First-principles data

[PBEsol+D3(BJ)] In3Ga2AlP6 in Cm, +1% uniaxial strain along [100]: calculated smallest direct gap = 0.892 eV
[LDA] Ba2PSbTe6 in Fm-3m: near-Fermi-level density of states (DOS, window half-width ≈ 0.2 eV) = 0.680 states/eV per atom
[PBE+U] KNaMnF5 in C2/m: unit-cell parameter a = 12.22 Å, length of lattice vector b = 5.831 Å, c lattice constant = 7.831 Å, β (conventional cell) = 117.0 degrees
[PBEsol] TiO2-II in Pbcn, uniaxial [010] strain of +1%: unit-cell parameter a = 4.522 Å, length of lattice vector b = 5.553 Å, c lattice constant = 4.876 Å, density = 4.332 g/cc, average nearest-neighbour interatomic distance = 1.871 Å, minimum first-shell distance around O = 1.871 Å; vs experiment: TiO2 (Pbcn): a = 4.531, b = 5.501, c = 4.906 Å (powder, on the paper's own axes); unstrained TiO2 (α-PbO2 type, Pbcn): density = 4350 kg/m³ (theoretical density from unit cell)
[EAM (force field)] Mg3Au in P6_3/mmc, +1.6% biaxial strain parallel to (0001): volume per atom = 23.3 Å³/atom; vs experiment: unstrained Mg3Au (P63/mmc): volume = 19.72 Å³/atom (diffraction)
[MACE-MPA-0 (machine-learned potential)] MnRh6Co in P-6m2, uniaxial [1-100] strain of -2.4%: strain energy per atom = 8.299 meV/atom, applied uniaxial stress (σ > 0 for tension) = -8.253 GPa
[PET-MAD-S 1.6 (machine-learned potential)] Pt3Zn3Sn2 in Pmm2 (remark: without LO-TO splitting): highest-frequency Γ mode without LO–TO splitting = 245 cm⁻¹
[WC] PtPdNi2Ge4 in Pm (remark: doubtful: the average over energy may be far from the value at the Fermi level itself, and can even change the other way): near-Fermi-level density of states (DOS, window half-width ≈ 0.2 eV) = 0.304 states/eV per atom
[LDA] GeSi3 in P2/m, -2.4% biaxial strain parallel to (100): volume per atom = 19.7 Å³/atom
[PBE] RuCo2PdSi8 in P4/mmm, at a pressure of 8 GPa: unit-cell parameter a = 3.736 Å, c lattice constant = 11.64 Å, density = 5.620 g/cc, average nearest-neighbour interatomic distance = 2.310 Å, minimum first-shell distance around Si = 2.264 Å, longest Si–X distance (X = first-shell neighbor) = 2.642 Å
[PET-OMat-S (machine-learned potential)] periclase (MgO): longitudinal sound speed in the polycrystalline material = 9.420 km/s, isotropic aggregate VS = 5.795 km/s, Debye temperature from elastic constants = 894.5 K; vs experiment: longitudinal speed of sound = 9.709 km/s (rock salt, 293 K, Hill average of single-crystal constants, resonance), transverse speed of sound = 6.049 km/s (rock salt, 300 K, Hill average of single-crystal elastic constants, ultrasonic pulse), Debye temperature = 946 K (limit as T approaches 0 K)
[PBE] ErCoIn4 in Pmma: unit-cell parameter a = 8.500 Å, length of lattice vector b = 4.269 Å, c lattice constant = 7.254 Å